compound, space group, system, measured, method, remark, result
cubic SnK₂Cl₆, -, +1% biaxial strain in the (001) plane, unstrained SnK2Cl6 (Fm-3m): volume = 27.45 Å³/atom (diffraction), LDA, -, mean atomic volume 25.2 Å³/atom
triclinic C₁₀H₁₂Br₂CuN₄O₂, P1̄, at 4 GPa, -, PET-OMat-S+D3(BJ) (machine-learned potential), without LO-TO splitting, maximum zone-center phonon frequency (no LO-TO splitting) 3175 cm-1
orthorhombic CoCr, Pnma, -, -, MEAM (force field), -, mean atomic volume 11.3 Å³/atom
CoCuAl, F-43m, -, -, rSCAN, -, electronic DOS in a window of about ±0.2 eV centered on the Fermi energy 0.841 states/eV per atom; mean Fermi speed 3.051 10⁵ m/s